PET-OMat-S (machine-learned potential) run on AlGa2BAs4 in P-42m, tetragonal finished: V/N = 21.0 Å^3/atom
Stillinger-Weber (force field) run on HgZnCd4Se6 in P1, triclinic finished: V/N = 26.9 Å^3/atom
DFT-r2SCAN run on AlNiRuNb in I-4m2, tetragonal, at 4 GPa finished: V/N = 13.7 Å^3/atom
optPBE-vdW run on SnPdSc in P63mc, hexagonal finished: V/N = 20.3 Å^3/atom
DFT-r2SCAN run on SnGa4Sb2Se in I-42m, tetragonal finished: V/N = 27.9 Å^3/atom
DFT-PBEsol run on CuAgAu in Imm2, orthorhombic finished: V/N = 15.1 Å^3/atom
LAK run on RuLu2Ca in P4/mmm, tetragonal finished: V/N = 27.7 Å^3/atom
MACE-MPA-0 (machine-learned potential) run on AuScOSe in Cmme, orthorhombic finished: V/N = 17.4 Å^3/atom
SG4 run on Zr2MgSi in P4/mmm, tetragonal finished: V/N = 18.7 Å^3/atom
DFT-PBEsol run on Cu4Zr6TiSc in I4mm, tetragonal, -2.4% (001) biaxial strain finished: V/N = 17.8 Å^3/atom
DFT (LDA) run on AlIn4AgSe8 in P-42m, tetragonal finished: V/N = 26.5 Å^3/atom
WC run on ZnMg4SSeTe3 in Cm, monoclinic finished: V/N = 29.0 Å^3/atom
DFT (LDA) run on HgZnSe2 in Cm, monoclinic, ε_[001] = +2%, uniaxial finished: V/N = 25.0 Å^3/atom
r2SCAN+D4 run on CaSrNCl in P63mc, hexagonal finished: V/N = 20.8 Å^3/atom
DFT-PBEsol run on Be2Hg4TeSe5 in Cm, -1.5% biaxial strain in the (001) plane finished: V/N = 24.4 Å^3/atom
DFT-PBEsol run on Ir4SbAs3Te4 in Cm finished: V/N = 20.9 Å^3/atom
DFT-r2SCAN run on 2H delafossite CuYO2 finished: V/N = 15.3 Å^3/atom
r2SCAN+rVV10 run on AuCaH3 in R3m, rhombohedral finished: V/N = 12.4 Å^3/atom
DFT-PBEsol run on RuCoIr8 in P4/m, tetragonal finished: V/N = 13.6 Å^3/atom
r2SCAN+D4 run on CuIn2AsTe2 in I-4m2 finished: V/N = 29.4 Å^3/atom
DFT-PBEsol run on PtS in P42/mmc, -1.5% biaxial strain in the (100) plane finished: V/N = 18.0 Å^3/atom; vs observed: unstrained PtS (P42/mmc): volume = 18.36 Å³/atom (diffraction)
r2SCAN-L run on Ta3Pd2 in I4/mmm finished: V/N = 16.9 Å^3/atom
DFT-r2SCAN run on Sn3Ge2Si3 in P3m1, at 2 GPa finished: V/N = 25.2 Å^3/atom
vdW-DF3-opt2 run on Ba4CaO5 in I4/m finished: V/N = 19.8 Å^3/atom
DFT-r2SCAN run on Au2Rb3CsHCl in Pm, monoclinic finished: V/N = 38.5 Å^3/atom
HSE06+D3(BJ) run on ZrTeHBr in R3m, rhombohedral finished: V/N = 19.6 Å^3/atom
SOGGA run on CuNiZrSi2 in I-4m2, tetragonal finished: V/N = 13.6 Å^3/atom
PET-OMat-S (machine-learned potential) run on ZnHg2CdS4 in Cm, monoclinic, ε_[100] = -1.5%, uniaxial finished: V/N = 24.8 Å^3/atom
DFT-r2SCAN run on PtLaGe in Fdd2, orthorhombic finished: V/N = 23.1 Å^3/atom
DFT (LDA) run on Tl2PdF6 in Fm-3m, cubic, ε_[110] = -0.75%, uniaxial finished: V/N = 15.4 Å^3/atom
DFT-HSE06 run on AlGaP2 in R3m, rhombohedral, +0.75% (0001) biaxial strain finished: V/N = 20.6 Å^3/atom
DFT-PBEsol run on Al4BNP4 in R3m, rhombohedral finished: V/N = 16.4 Å^3/atom